Compound, Symmetry, System, lab value, Functional, Remark, Result
monoclinic ScLuAl2O6, P2_1/c, -, -, r²SCAN, -, volume per atom 11.1 Å³ per atom
gamma-Nb4N3, I4/mmm, -, -, LDA (VWN), -, N(E) within ~0.2 eV of E_F 0.403 states/eV per atom
GeSb2SeTe3, -, "sheet, +0.5% biaxial strain in its plane", -, GGA-PBEsol, -, average nearest-neighbour interatomic distance 2.889 Å; height difference Δz between the highest and lowest atoms 10.77 Å; shortest Sb nearest-neighbour distance 2.760 Å; maximum first-shell bond length around antimony 3.125 Å
tetragonal NbN, I4_1md, -, "NbN (hexagonal epsilon-NbN, P63/mmc): Poisson's ratio = 0.272 (ceramic, 300 K, ultrasonic interferometry), longitudinal speed of sound = 8.77 km/s (ceramic, 300 K, ultrasonic interferometry), transverse speed of sound = 4.91 km/s (ceramic, 300 K, ultrasonic interferometry), Debye temperature = 738 K (ceramic, 300 K, from elastic constants, ultrasonic interferometry)", MACE-MPA-0+D3(BJ) (machine-learned potential), -, elastic stiffness constant C44 179.4 GPa; Poisson's ratio (Voigt–Reuss–Hill average) 0.305; polycrystalline longitudinal sound velocity 8.804 km/s; S-wave velocity of the polycrystalline material 4.667 km/s; Debye temperature from elastic constants 702.8 K
monoclinic Ga5AlAs6, Cm, +1% biaxial strain in the (001) plane, -, r²SCAN, -, directionally averaged hole effective mass (harmonic mean) 0.153 m_0; elastic strain energy 1.901 meV/atom; half-trace of the in-plane stress tensor (compression negative) 1.396 GPa
WP2, C2/m, +2% uniaxial strain along [001], unstrained WP2 (C2/m): volume = 14.60 Å³/atom (diffraction), PET-OMAD-S (machine-learned potential), -, volume per atom 14.6 Å³ per atom
ScB4P5, R3m, -, -, PET-OMat-S (machine-learned potential), -, ΔH_f -0.35 eV atom⁻¹
rhombohedral Zn3InGaO6, R3m, -, -, HSE03, -, "computed direct gap E_g,dir 2.571 eV"
orthorhombic HfZrTi2O8, Cmm2, -, -, GGA-PBE, -, "lowest optical-branch frequency at the BZ center (negative for an imaginary mode) -78.29 cm-1; average electronic part of the relative permittivity 6.203; n_avg (long-wavelength limit, mean over directions) 2.491"
hexagonal Hg6PAs, P-6m2, on the lattice of Ag6PAs, -, GGA-PBE, -, N(E) within ~0.2 eV of E_F 0.330 states/eV per atom
rhombohedral Zr2Si3C5, R3m, -, -, GGA-PBE, -, directionally averaged hole effective mass (harmonic mean) 1.054 m_0
SrTiO3, R3m, on the lattice of BaTiO3, "unstrained SrTiO3 (cubic perovskite, Pm-3m): band gap = 3.25 eV", WC, -, computed bandgap energy 2.64 eV
rhombohedral Al2SeS, R3m, on the lattice of Ga2SeS, -, HSE06@PBE, -, computed bandgap energy 1.88 eV
hexagonal HfZrFe2Si2, P-62m, -, -, SevenNet-l3i5 (machine-learned potential), -, volume per atom 14.7 Å³ per atom
Al2PAs, F-43m, -, -, r²SCAN, -, volume per atom 21.7 Å³ per atom
orthorhombic Tb2MnSb2, Cmcm, -, -, GGA-PBE, -, volume per atom 25.3 Å³ per atom
hexagonal Ti3CrMo2N6, P-6, +0.75% biaxial strain in the (0001) plane, -, GGA-PBEsol, -, computed bandgap energy 0.00 eV
TiMo2PtS8, P3m1, +1% biaxial strain in the (0001) plane, -, PBE+D3(BJ), -, ε_zz (z normal to the (0001) plane) -0.503 %
monoclinic NiPS3, C2/m, +1.8% shear strain between [010] and [001], "unstrained NiPS3 (monoclinic, C2/m): band gap = 1.6 eV (approximate)", optB88-vdW, -, "computed direct gap E_g,dir 0.696 eV"
Te-I, -, -0.8% biaxial strain in the (0001) plane, unstrained Te (P3121): volume = 34.00 Å³/atom (diffraction), PET-MAD-S 1.6+D3(BJ) (machine-learned potential), -, volume per atom 34.6 Å³ per atom
B2NP, P3m1, -1% biaxial strain in the (11-20) plane, -, PET-MAD-S 1.6 (machine-learned potential), without LO-TO splitting, maximum zone-center phonon frequency (no LO-TO splitting) 1028 cm-1
orthorhombic Fe2PtCo, Pmmm, -, -, GGA-PBEsol, -, ΔH_f -0.06 eV atom⁻¹
AuScO2, P63/mmc, +1.5% biaxial strain in the (0001) plane, -, DFT-LDA, -, computed bandgap energy 1.94 eV
Hf2S2SeTe, -, "sheet, +2.4% biaxial strain in its plane", -, GGA-PBE, -, ionization energy 5.00 eV
tetragonal Cu2InAlSe4, I-4, -, -, r2SCANh, -, "computed direct gap E_g,dir 1.374 eV"
monoclinic In6ClBr5, C2/m, -, -, HSE06@PBE, -, "computed direct gap E_g,dir 1.530 eV"
trigonal TiMoS2Se2, P3m1, -, -, DFT-LDA, doubtful: it includes the strain energy of another functional's geometry, ΔH_f -1.03 eV atom⁻¹
stishovite (SiO2), -, -, "optical gap = 8.75 eV (single crystal, 290 K, optical absorption threshold)", GW (G₀W₀@PBE), -, computed bandgap energy 8.22 eV
orthorhombic Zr5CrN6, Pmmm, -, -, r²SCAN, -, magnetic moment 0.23 Bohr magnetons per atom
hexagonal close-packed Ru, -, +1% biaxial strain in the (0001) plane, -, GFN1-xTB (tight binding), -, lowest optical-branch frequency at the BZ center (negative for an imaginary mode) 155.6 cm-1
hexagonal MoCrB4, P6/mmm, +2.25% uniaxial strain along [1-100], -, GGA-PBE, -, volume per atom 8.4 Å³ per atom
monoclinic V2TaTiC4, P2/c, -1.5% biaxial strain in the (100) plane, -, PET-OMAD-S (machine-learned potential), -, volume per atom 9.4 Å³ per atom